With DFT-r2SCAN, we obtain for an interstitial H atom in Re₃Al₂Si₄ (space group Fmmm) a binding energy for single-H insertion of -1.45 eV, a partial atomic volume of a single added H atom of 5.8 Å³ and a total magnetic moment of the cell with one extra H atom relative to the pristine cell of 0.00 μB.
With DFT-r2SCAN, we obtain for D0a Cu₃Al a density of 7.50 g/cm³, a formation energy ΔE_cp relative to the most competing phases of -2 meV per atom, an E_coh per atom of 4.02 eV atom⁻¹ and an electronic density of states at the Fermi level N(E_F) of 0.32 per eV per atom.
With DFT-r2SCAN, we obtain for Sr₄As₂S (space group I-42d) a G of 24 GPa and an elastic modulus of 59 GPa.
Calculations on Tb₄MgNi (space group F-43m) with DFT-r2SCAN (remark: 4f moments left out) yield a magnetic moment of 0.0 μB/atom.
Calculations on NbSi₂P₄ (space group P6₃/mmc) with DFT-r2SCAN yield a magnetic moment of 0.1 μB/atom.
With DFT-r2SCAN, we obtain for Nb₄Ge₄Sb₃Te (space group P4mm) a density of 8.26 g/cm³, a formation energy ΔE_cp relative to the most competing phases of 47 meV per atom, an E_coh per atom of 4.61 eV atom⁻¹ and an electronic density of states at the Fermi level N(E_F) of 0.27 per eV per atom.
With r2SCAN+rVV10, we obtain for Mg₃In₄Se₉ (space group C2) a cell volume per atom of 28 Å³/atom.
Calculations on the (11-22) surface plane of Mn₄FeGe₃ (space group P-31m) with DFT-r2SCAN yield a workfunction of 4.3 eV.
With r2SCAN+U+rVV10, we obtain for Co2O3 (space group C2/m) a G of 45 GPa and an elastic modulus of 116 GPa.
Calculations on spinel Sn3N4 (space group Fd-3m) with DFT-r2SCAN yield an incompressibility of 187 GPa. Experiment gives it a bulk modulus of 149 GPa (γ, spinel, equation of state).
With DFT-r2SCAN, we obtain for K₄Na₂LiAl₃Ge₂O₁₂ (space group P1) a cell volume per atom of 14 Å³/atom.
Calculations on CaMg5MnO8 (space group Immm) (ion: Cu, by: interstitial, directions: 1) with HSE06 (on a learned potential's structures, which DFT didn't relax again where its forces were small, with any size correction from that potential's own relaxations, and in HSE06's lattice) (remark: here with no correction for the supercell's size) yield a HSE06-calculated migration energy E_m of Cu_i along the easiest route of 5.77 eV.
Calculations on polonium(II) sulfide (PoS) (space group Cccm) with r2SCAN+rVV10 yield an incompressibility of 47 GPa.
Calculations on Sr23MoSi7PO8 (space group Pm) with DFT-HSE06 yield a calculated band gap E_g of 0.5 eV.
Calculations on KSc₄O₂N₃ (space group R-3m) with r2SCAN+rVV10 yield a magnetic moment of 0.0 μB/atom.
Calculations on Nb₅Hg₂Te₂ (space group I4/mmm) with r2SCAN+rVV10 yield a cell volume per atom of 22 Å³/atom.
With DFT-r2SCAN, we obtain for the (210) surface plane of PtGa (space group P2₁3) a workfunction of 4.8 eV.
With r2SCAN+U, we obtain for Ti₅GeO₁₂ (space group I-4m2) a cell volume per atom of 11 Å³/atom.
With DFT-HSE06, we obtain for BiAl₂Se₄ (space group P4/nnc) a calculated band gap E_g of 3.0 eV.
With RPBE, we obtain for the (001) surface plane of stannite Cu₂HgSnTe₄ a RPBE adsorption energy of H of 1.12 eV, an E_ads of CO (RPBE) of -0.40 eV and a RPBE adsorption energy of H relative to that of CO of 1.52 eV.
Calculations on the (111) surface plane of VMo (space group Pm-3m) with DFT-r2SCAN yield a workfunction of 4.1 eV.
Calculations on LuHf2Pt3Sn2Bi (space group I-4m2) with DFT-r2SCAN yield an incompressibility of 132 GPa.
Calculations on Mg₅S₆ (space group R-3m) with r2SCAN+U, scaled to measurement yield a Mn²⁺ emission energy (r2SCAN+U) of 1.88 eV.
With r2SCAN+D4, we obtain for diantimony tritelluride (Sb₂Te₃) (space group Pmma) an incompressibility of 29 GPa. When Sb2Te3 (alpha, rhombohedral, R-3m) is measured, the bulk modulus is 36.1 GPa (powder, equation of state from earlier experiments).
Calculations on NaOH·H₂O (space group Pbca) with r2SCAN+rVV10 yield an E_form of -1.3 eV atom⁻¹. Experimentally, NaOH·H2O (Pbca) has a formation enthalpy of -735 kJ/mol for NaOH(H2O), or -1.27 eV/atom (298 K).
Calculations on NH₄Cu₂Mg₂Br₇ (space group Pc) with HSEsol yield a cell volume per atom of 22 Å³/atom.
Calculations on the (001) surface plane of HfGeSe₃ (space group Pnma) with the study of adsorption in HSE06+D4 (starting from r2SCAN+rVV10's structures) yield a HSE06-D4 adsorption energy of CO of -0.19 eV.
With DFT-r2SCAN, we obtain for Sc3B5O12 (space group Pmna) a G of 122 GPa and an elastic modulus of 308 GPa.
Calculations on YThSi₂ (space group Cmcm) with DFT-r2SCAN yield a G of 63 GPa and an elastic modulus of 156 GPa.
With HSE06, as a correction to r2SCAN+rVV10, we obtain for the (010) surface plane of scandium orthovanadate (ScVO₄) (space group C2/c) an ionisation energy calculated with HSE06 of 8.49 eV and a HSE06 electron affinity of the most stable surface of 5.00 eV.
Calculations on HgBe4Te5 (space group I-4) with G0W0 with spin-orbit coupling yield a calculated band gap E_g of 2.7 eV.
With DFT-r2SCAN, we obtain for Ac2Si2S7 (space group P-1) a density of 4.31 g/cm³, a formation energy ΔE_cp relative to the most competing phases of 58 meV per atom and an E_coh per atom of 4.95 eV atom⁻¹.